First-principles data

According to HSE06@PBE, trigonal GeSi$_5$ [No. 164] (uniaxial strain ∥ [0001]: +1%) has a calculated electronic band gap of 0.89 eV. At the r2SCAN level, cubic Mg$_2$Pd$_6$B [No. 225] shows a Hill-averaged Poisson ratio of 0.340, a polycrystalline longitudinal elastic wave velocity v$_l$ of 5.061 km s⁻¹, a transverse elastic wave velocity in the polycrystal of 2.494 km s⁻¹ and a Debye temperature from elastic constants of 341.5 K. According to r2SCAN, hexagonal Pt$_2$Nb$_3$ [No. 194] has a calculated electronic band gap of 0.00 eV. According to PBEsol, orthorhombic ZnPb$_3$SSe$_3$ [No. 38] (P = 2 GPa) has a mean atomic volume of 25.5 Å3/atom. At the r2SCAN level, WPd6Ga [P4/mmm] (+2% biaxial strain in the (100) plane, other dimensions held) shows a nearest-neighbor distance averaged over all atoms of 2.751 Å, a minimum distance from Pd to its nearest neighbors of 2.740 Å and a longest center-to-vertex distance in the Pd coordination polyhedron of 2.866 Å. According to PBEsol, Si24H56BiI9N4 [P-1] (remark: doubtful) has a lattice parameter a of 10.14 Å and a unit-cell parameter b of 10.99 Å. According to HSE06, monoclinic CaGe$_4$O$_9$ [No. 5] (-0.5% (010) biaxial strain) has a calculated electronic band gap of 5.17 eV. According to PBEsol, Ni7Mg [Fm-3m] (+0.5% biaxial strain in the (001) plane) has a mean atomic volume of 10.9 Å3/atom. According to r²SCAN+D3(BJ), hexagonal ordered GaTe$_{0.5}$Se$_{0.5}$ [No. 186] (-1.6% (0001) biaxial strain) has a lattice parameter a of 3.855 Å, a c-axis lattice parameter of 16.65 Å, a mass per unit volume of 5.362 g/cm3, a nearest-neighbor distance averaged over all atoms of 2.485 Å, a minimum distance from Te to its nearest neighbors of 2.603 Å and a longest center-to-vertex distance in the Te coordination polyhedron of 2.603 Å. According to PBEsol, triclinic NiGeO$_2$ [No. 1] has a mean atomic volume of 11.3 Å3/atom. At the BEEF-vdW level, triclinic Na$_2$BaGeSSe$_3$ [No. 1] shows a harmonic average of the effective mass of holes over crystal directions of 1.092 m₀. Experimentally, unstrained Mn5Ge3 (hexagonal D8_8 Mn5Si3-type, P63/mcm) has an ordered moment of 2.6 μB (for Mn, magnetometry). According to PBEsol, hexagonal Mn$_5$Ge$_3$ (+1.2% (0001) biaxial strain) has a near-Fermi-level density of states (DOS, window half-width ≈ 0.4 eV) of 0.797 states/eV per atom, a near-E$_F$ spin polarization of -5.05 %, a largest single-site spin moment (m$_{max}$) of 2.892 μB, a strain energy of 4.080 meV/atom and a ⟨σ$_∥$⟩ (tension positive) of 4.424 GPa. According to PBEsol, CsLiO8BrCl [R3m] has a median energy of optical excitations of 10.23 eV. When Kr (solid, Fm-3m) is measured, the band gap is 11.61 eV. According to r²SCAN+D3(BJ), cubic Kr [No. 229] has a calculated electronic band gap of 8.04 eV. At the r2SCAN level, Sn2GeSiO8 [I-4] shows a mean atomic volume of 10.1 Å3/atom. At the AM05 level, orthorhombic Fe$_3$NiO$_6$ [No. 65] (uniaxial strain ∥ [001]: -3%) shows a near-Fermi-level density of states (DOS, window half-width ≈ 0.2 eV) of 0.800 states/eV per atom, a near-E$_F$ spin polarization of 6.12 % and a largest single-site spin moment (m$_{max}$) of 3.079 μB. At the PBEsol level, orthorhombic ordered Mg$_{0.5}$Zn$_{0.5}$In$_2$O$_4$ [No. 38] shows a mean atomic volume of 11.7 Å3/atom. At the MACE-MPA-0 (machine-learned potential) level, HfSiO4 [I41/amd] (-1% uniaxial strain along [001]) shows a strain energy of 1.427 meV/atom and a uniaxial stress (tension positive) of -4.173 GPa. At the PBEsol level, cubic Fe$_9$Se$_8$ [No. 225] (remark: doubtful) shows a net magnetic moment μ of 0.83 Bohr magnetons per atom. At the PBEsol level, orthorhombic PtMn$_2$Sc$_3$Ge$_3$ [No. 38] ((010)-layered antiferromagnetic order) shows a net magnetic moment μ of 0.00 Bohr magnetons per atom. According to r²SCAN+D3(BJ), Ti2SnSSe5 [P3m1] (on the lattice of Hf2SnSSe5) has a nearest-neighbor distance averaged over all atoms of 2.607 Å and an average of the 6 shortest interatomic distances from the Ti site of 2.577 Å. At the LDA level, cubic AlFeRu$_2$ [No. 225] (+1.6% (110) biaxial strain) (remark: not the ground state) shows a near-Fermi-level density of states (DOS, window half-width ≈ 0.2 eV) of 0.781 states/eV per atom, an average Fermi velocity of 2.992 10⁵ m/s, a near-E$_F$ spin polarization of 43.95 %, a largest single-site spin moment (m$_{max}$) of 2.528 μB, an E$_{MCA}$ (positive: easy axis, negative: easy plane) of 0.015 meV/atom and a MCA energy density (+ easy axis, − easy plane) of 0.184 MJ/m³. At the r2SCAN level, CaPbSn2O6 [P4/mmm] (remark: doubtful) shows a harmonic average of the effective mass of holes over crystal directions of 1.700 m₀. According to r2SCAN, Zr6ZnBi2 [P-62m] has a lattice parameter a of 7.787 Å, a c-axis lattice parameter of 3.900 Å, a mass per unit volume of 8.357 g/cm3 and a nearest-neighbor distance averaged over all atoms of 2.899 Å. At the GFN1-xTB (tight binding) level, monoclinic GaB$_3$NP$_3$ [No. 6] shows a mean atomic volume of 12.7 Å3/atom. At the WC level, tetragonal ordered In$_{0.5}$Al$_{0.5}$BAs$_2$ [No. 121] (remark: doubtful) shows an electron effective mass m* of 0.23 m₀. According to PBEsol, tetragonal GaNi$_2$Co [No. 123] has a lattice parameter a of 3.513 Å, a c-axis lattice parameter of 3.570 Å, a mass per unit volume of 9.271 g/cm3 and a nearest-neighbor distance averaged over all atoms of 2.484 Å. At the r2SCAN level, cubic Cu$_3$Cr$_4$LuO$_{12}$ [No. 204] (remark: doubtful) shows a mean atomic volume of 9.4 Å3/atom. At the r2SCAN level, Ni7LiCu4 [Pmm2] shows a near-Fermi-level density of states (DOS, window half-width ≈ 0.4 eV) of 0.842 states/eV per atom, a near-E$_F$ spin polarization of -57.21 % and a largest single-site spin moment (m$_{max}$) of 0.583 μB. According to PBEsol, cubic HgBaKSb [No. 215] (remark: doubtful) has an Im(ñ) at 589 nm of 3.535. According to SevenNet-l3i5 (machine-learned potential), tetragonal ZrSiS$_4$ [No. 88] has an elastic constant C$_{44}$ of 20.15 GPa, a Hill-averaged Poisson ratio of 0.340, a polycrystalline longitudinal elastic wave velocity v$_l$ of 5.987 km s⁻¹, a transverse elastic wave velocity in the polycrystal of 2.946 km s⁻¹ and a Debye temperature from elastic constants of 367.2 K. Measurements on Cu2CdGeSe4 (I-42m) find a band gap of 1.14 eV (powder, external quantum efficiency edge). At the optB88-vdW level, kesterite Cu$_2$CdGeSe$_4$ (remark: doubtful: the gap is so narrow that the bands may be crossed or inverted) shows a calculated smallest valence-to-conduction band gap at the same k-point of 0.018 eV.